Computed values

compound; space group; lab value; method; volume [Å³ per atom]
AlInPAs; Pm; -; PET-OMat-S (machine-learned potential); 24.8
Co3AlFe2; P-3m1, no. 164; -; PET-OMat-S (machine-learned potential); 11.6
CuAu-ordered AlGaAs2; -; -; DFT (r2SCAN); 22.8
monoclinic dicopper tin trisulfide; -; volume = 20.11 Å³/atom (diffraction); DFT (PBEsol); 20.0
Hg8SSeTe6; Pmm2, no. 25; -; MACE-MPA-0+D3(BJ) (machine-learned potential); 33.4
C2As2Te; P-3m1; -; PBE+D3(BJ); 15.9
A-type yttrium oxide; -; Y2O3 (Ia-3): volume = 15.07 Å³/atom (298 K, diffraction); DFT (r2SCAN); 13.5
α-germanium telluride; R3m, no. 160; GeTe (Fm-3m): volume = 27.27 Å³/atom (diffraction); DFT (PBEsol); 26.2
rock-salt lanthanum monosulfide; Fm-3m, no. 225; volume = 24.24 Å³/atom (diffraction); r2SCAN+D3(BJ); 25.1
CsSeO4; I41/amd, no. 141; -; DFT (PBEsol); 19.9
Cd2Al4S7O; R3m; -; MACE-MPA-0 (machine-learned potential); 18.5
Na6O2ClI; P4/mmm, no. 123; -; DFT (PBE); 20.0
LaTeO; Cmce, no. 64; -; MACE-MPA-0 (machine-learned potential); 23.3
Al5N2P2As; R3m, no. 160; -; SevenNet-0 (machine-learned potential); 16.6
Na4TeSeO6; P3, no. 143; -; MACE-MPA-0+D3(BJ) (machine-learned potential); 14.6
SnSi3C4; P-43m; -; DFT (PBE); 11.8